First-principles data

compound, space group, system, theory, remark, result, observed
CoMo3, "Immm, #71", +1% uniaxial strain along [001], r2SCAN, -, N(E) within ~0.2 eV of E_F 0.740 states/eV per atom; mean Fermi speed 4.577 10⁵ m/s; spin polarization near the Fermi level 6.35 %; maximum spin magnetic moment on a single atom 1.870 μ_B, -
ZrFe4Au, "F-43m, #216", -1% biaxial strain in the (001) plane, HISS, -, N(E) within ~0.2 eV of E_F 0.397 states/eV per atom; spin polarization near the Fermi level 15.97 %; maximum spin magnetic moment on a single atom 3.107 μ_B; ΔE vs. the undeformed cell 1.648 meV per atom; ⟨σ_∥⟩ (tension positive) -2.099 GPa, -
Cs2AgAuTe2, "P-6m2, #187", +1% uniaxial strain along [0001], PET-OMat-S+D3(BJ) (machine-learned potential), -, frequency of the lowest Γ-point optical mode (negative values denote imaginary frequencies) 30.64 1/cm, -
ordered Mg0.5Zn0.5Te, "P-4m2, #115", +1.5% biaxial strain in the (100) plane, PBEsol, without LO-TO splitting, highest phonon wavenumber at q = 0 (without LO–TO splitting) 270 1/cm, -
ordered MgSe0.25Te0.75, "R3m, #160", -, r2SCAN, -, calculated smallest valence-to-conduction band gap at the same k-point 2.593 eV, -
Be2Hg2STe3, "Pmm2, #25", -, r2SCAN, -, atomic volume 26 Å³ per atom, -
HfTaW2Si2, "Fmm2, #42", -, MS-B86bl, -, N(E) within ~0.2 eV of E_F 0.710 states/eV per atom, -
WAlO4, "C2/m, #12", -, PET-MAD-S 1.6 (machine-learned potential), -, atomic volume 10 Å³ per atom, volume 9.78 Å³/atom (diffraction)